Calculated properties

SC16 gallium arsenide by LDA (remark: doubtful: the k-mesh, or the interpolation on it, may be too coarse) → Vickers hardness (empirical estimate) 4.366 GPa, longitudinal speed of sound in a polycrystal 4.372 km/s, transverse speed of sound in a polycrystal 2.219 km/s, elastic Debye temperature 270.7 K [measured: GaAs (F-43m): Knoop hardness = 7.35 GPa (Knoop microindentation), longitudinal speed of sound = 5.15 km/s (acoustic velocity for backward Brillouin scattering), transverse speed of sound = 3.35 km/s (single crystal, 300 K, piezoelectrically active shear mode), Debye temperature = 363 K (single crystal, 300 K, calorimetric)]